Computed values

Within phonons alone in PBEsol, at 300 K, OsTiB (space group P-62m) is found to have an electron MFP at 300 K of 5.9 nm.
Within DFT-r2SCAN, YbSc2 (space group I4/mmm) is found to have a density ρ of 5.28 g/cm³, a cohesive energy per atom of 3.27 eV atom⁻¹ and a density of states at the Fermi energy of 1.264 per eV per atom.
Ti6Si2B (space group P-62m) was studied in phonons alone in PBEsol, at 300 K, where its electron MFP at 300 K equals 6.1 nm.
W2BeO7 (space group Pnn2) was studied in DFT-r2SCAN, where its density ρ equals 6.30 g/cm³ and its cohesive energy per atom equals 6.31 eV atom⁻¹.
HgRuCsAs (space group P4/nmm) was studied in DFT-r2SCAN, where its electrical resistivity due to phonon scattering at 300 K in the direction of highest conductivity, calculated with r²SCAN equals 30.53 uOhm cm, its ratio of the largest to the smallest principal resistivity calculated with r2SCAN equals 93.08, its phonon-limited resistivity at 77 K from the Ziman formula (r2SCAN) equals 10.59 uOhm cm, its phonon-limited (1/ρ)(dρ/dT) at T = 300 K from r2SCAN equals 0.34 % per K, its r2SCAN Drude scattering time τ at 300 K equals 10.6 fs and its r2SCAN plasma frequency equals 3.18 eV.
alpha-PbO (space group P4/nmm) was studied in an optimally tuned hybrid with spin-orbit coupling, where its calculated E_g equals 1.91 eV. When it is measured, the band gap is 1.92 eV (α-PbO litharge, tetragonal).
Cd2RaAs2 (space group I4/mmm) was studied in r2SCAN+rVV10, averaged at 300 K, where its ⟨m_h*⟩ equals 0.20 mₑ.
GaCd4Pd3 (space group I4/mcm) was studied in DFT-r2SCAN, where its density ρ equals 9.76 g/cm³, its energy relative to the most stable decomposition products equals 69 meV/atom, its cohesive energy per atom equals 2.80 eV atom⁻¹ and its density of states at the Fermi energy equals 0.28 per eV per atom.
Within r2SCAN+rVV10, K2Sb3 (space group Fmmm) is found to have an E_f of -0.44 eV atom⁻¹.
PtBaI6 (space group C2/c) was studied in r2SCAN+rVV10, where its density ρ equals 5.86 g/cm³, its energy relative to the most stable decomposition products equals -2 meV/atom and its cohesive energy per atom equals 3.03 eV atom⁻¹.
Nb16Ac2Ba5O40 (space group Pm) was studied in DFT-r2SCAN, where its mean atomic volume equals 13.8 A^3/atom.
demicheleite-(I) (BiSI) was studied in r2SCAN+D4, where its electron DOS mass equals 1.26 mₑ, its minimum CB to CB+1 separation ΔE_min around the CBM equals 0.00 eV, its effective electron mass m_n* in the direction of lowest mass equals 0.25 mₑ, its m*_e along the heaviest axis equals 1.63 mₑ, its energy separation to the next conduction band at the CBM equals 0.10 eV and its density of states effective mass of holes m_dh equals 4.65 mₑ.
PbSr2Se3 (space group I4/mmm) was studied in an optimally tuned hybrid (PBE-based, with a spin-orbit correction), where its excess of the minimum direct energy gap over E_g as predicted by the optimally tuned hybrid equals 0.00 eV.
Within DFT-r2SCAN, PbSrNa2 (space group Pnma) is found to have an E_f of -0.41 eV atom⁻¹.
TaFeBa2O6 (space group P4/mmm) was studied in DFT-r2SCAN, where its maximum local magnetic moment equals 3.82 Bohr magnetons, its spontaneous magnetization equals 0.00 T and its energy gain of the FM state over the most stable alternative spin configuration equals -211 meV per magnetic atom.
Within DFT-r2SCAN, B2 ZnAu (space group Pm-3m) is found to have a smallest principal plasma frequency ħω_p of 9.66 eV, a flat-surface solar absorptance of 18 %, a Q_LSP (−ε′/ε″) at 633 nm of 0.94, an optical reflectance for 633 nm light of 69 % and a luminous transmittance in daylight (10 nm film) of 27 %.
Within DFT-HSE06, Ta2PbO6 (space group P4/m) is found to have an E_f of -2.58 eV atom⁻¹.
LaCaSi4 (space group I-4m2) was studied in r2SCAN+rVV10, where its density ρ equals 3.81 g/cm³, its energy relative to the most stable decomposition products equals -2 meV/atom, its cohesive energy per atom equals 4.87 eV atom⁻¹ and its density of states at the Fermi energy equals 0.32 per eV per atom.
Zn5Se4I2 (space group P-4m2) was studied in DFT-r2SCAN, where its electron DOS mass equals 0.18 mₑ, its effective electron mass m_n* in the direction of lowest mass equals 0.18 mₑ, its m*_e along the heaviest axis equals 0.22 mₑ, its energy separation to the next conduction band at the CBM equals 1.25 eV, its density of states effective mass of holes m_dh equals 4.15 mₑ and its m_h* along the lightest direction equals 0.90 mₑ.
Th2N2ClF (space group R3m) was studied in DFT-HSE06, where its mean atomic volume equals 19.0 A^3/atom.
Within DFT-r2SCAN, K2TeF6 (space group P-3) is found to have an E_f of -2.60 eV atom⁻¹.
cubic double perovskite WMgBa2O6 (temperature: 300) was studied in self-consistent phonons (a learned potential corrected by r2SCAN, on DFT's structure as the potential relaxed it when warm), where its static frequency of the softest supercell mode at 300 K from SCPH with an r2SCAN-corrected MLIP equals 65 cm-1, its lowest cell-doubling ω_static (SCPH, 300 K, r2SCAN-corrected MLP) equals 78 cm-1, its static frequency of the lowest-lying zone-centre optic mode at 300 K by SCPH with an interatomic potential corrected to the r2SCAN level equals 123 cm-1, its vibrational anharmonicity σ at 300 K calculated by SCPH with an r2SCAN-corrected machine-learning force field equals 0.21, its SCPH volume V at T = 300 K with an interatomic potential corrected to the r2SCAN level equals 13.48 A^3/atom and its vibrational free energy F_vib at T = 300 K (SCPH, r²SCAN-corrected ML potential) equals 28.2 meV/atom. As measured, WMgBa2O6 (Fm-3m) has a volume of 13.32 Å³/atom (diffraction).
KTeSe (space group C2/c) was studied in r2SCAN+rVV10, where its net spin moment equals 0.00 μB per atom.
ZnNaP (space group Pnma) was studied in HSE06+D3, where its calculated minimum direct band gap equals 2.09 eV and its density ρ equals 3.97 g/cm³.